With DFT-HSE06, we obtain for CrV2ScN (space group P4/mmm) a theoretical band gap of 0.0 eV.
Calculations on VCoSi (space group No. 216) with DFT-HSE06 yield a theoretical band gap of 1.4 eV.
With DFT-HSE06, we obtain for CrB-type yttrium monosilicide (-0.8% uniaxial strain along [100]) a theoretical band gap of 0.0 eV. Experiment gives unstrained YSi (Cmcm) a band gap of 0 eV (metallic, no gap).
With HISS, we obtain for NbMoB2 (space group No. 26) a theoretical band gap of 0.0 eV.
With HISS, we obtain for La2Cu2Sn (space group No. 65) a theoretical band gap of 0.0 eV.
With DFT-PBEsol, we obtain for SrPdSiGe2 (space group No. 42) a theoretical band gap of 0.0 eV.
With DSH, we obtain for zinc-blende beryllium selenide (at 10 GPa) a theoretical band gap of 3.8 eV. In the lab, BeSe (F-43m) at ambient pressure shows a band gap of 4.0 eV.
Calculations on CaMg2S3 (space group No. 164) with WC yield a theoretical band gap of 2.7 eV.
With DFT-HSE06, we obtain for Sc2GaAlN4 (space group No. 10) a theoretical band gap of 2.3 eV.
With DFT-HSE06, we obtain for Al4NP2As (space group No. 25) (+1% uniaxial strain along [001], other dimensions held) a theoretical band gap of 1.5 eV.
Calculations on Cd2Zn2Se3Te (space group No. 6) (+4.5% shear strain between [001] and [010]) with DFT-PBEsol yield a theoretical band gap of 0.6 eV.
Calculations on Lu2HfN3 (space group No. 164) (on the lattice of Y2HfN3) with mTASK yield a theoretical band gap of 0.0 eV.
Calculations on Li2TeSeO6F2 (space group No. 8) with HSE06+D3(BJ) yield a theoretical band gap of 4.9 eV.
Calculations on Mg2SnPbS2Se2 (space group No. 8) (+1% uniaxial strain along [001]) with PBE0-1/3 yield a theoretical band gap of 2.5 eV.
Calculations on Ge5S4Te (space group No. 166) with DFT-HSE06 yield a theoretical band gap of 0.3 eV.
With DFT-HSE06, we obtain for TaNb2V2 (space group No. 8) a theoretical band gap of 0.0 eV.
With DFT-PBEsol, we obtain for Ag5Cu3 (space group No. 123) (+0.75% uniaxial strain along [110]) a theoretical band gap of 0.0 eV.
Calculations on lutetium oxysulfide (space group No. 164) with DFT-HSE06 yield a theoretical band gap of 4.2 eV. In experiments on it, the band gap is 4.48 eV (powder, diffuse reflectance).
Calculations on RuCuNiAl3 (space group No. 156) with HSE12s yield a theoretical band gap of 0.0 eV.
With DFT-HSE06, we obtain for Li3TeH (space group No. 221) a theoretical band gap of 3.6 eV.
Calculations on aluminum antimonide (space group No. 216) (+1.5% biaxial strain in the (110) plane, other dimensions held) with DD-PBE0 yield a theoretical band gap of 1.6 eV. Experiment gives unstrained AlSb (sphalerite, F-43m) a band gap of 1.6 eV (298 K).
With HSE12s, we obtain for magnesium selenide (space group No. 136) a theoretical band gap of 3.7 eV. As measured, MgSe (zincblende, F-43m) has a band gap of 4.0 eV.
With PBEsol+SOC, we obtain for BaRh3B2 (space group No. 191) (+2% biaxial strain in the (0001) plane, other dimensions held) a theoretical band gap of 0.0 eV.
Calculations on GaScIn2N4 (space group No. 8) with DFT-PBEsol yield a theoretical band gap of 1.1 eV.
With DFT (LDA), we obtain for Ca2PdRh (space group No. 225) a theoretical band gap of 0.0 eV.
Calculations on K2BaSnI6 (space group R3) with DFT-HSE06 yield a theoretical band gap of 3.6 eV.
Calculations on Ta2W2MoN5 (space group No. 156) with DFT (LDA) yield a theoretical band gap of 0.0 eV.
With DFT-HSE06, we obtain for Au2ZnSiTe4 (space group No. 121) a theoretical band gap of 0.3 eV.
Calculations on Mg2Pd2Al (space group No. 71) (+1% uniaxial strain along [001]) with DFT-PBEsol yield a theoretical band gap of 0.0 eV.
With DSH, we obtain for glaserite-type K3LuV2O8 a theoretical band gap of 7.3 eV.
Calculations on ZrSn3S7Se (space group P3m1) (+1.12% shear strain between [11-20] and [1-100]) with AK13 yield a theoretical band gap of 1.2 eV.
With DFT-HSE06, we obtain for MgZn3O4 (space group No. 166) (at 8 GPa) a theoretical band gap of 3.6 eV. Experimentally, Mg0.25Zn0.75O (alloy, wurtzite, P63mc) has a band gap of 3.8 eV (film, 300 K, optical absorption).